DFT results

When NiCO3 (space group R-3c) is calculated with DFT (PBE) (remark: not the ground state), the largest single-site spin moment (m_max) is 1.606 Bohr magnetons. When it is measured, the ordered moment is 1.9 μB (for Ni, at 4.5 K, by neutron diffraction, on a powder).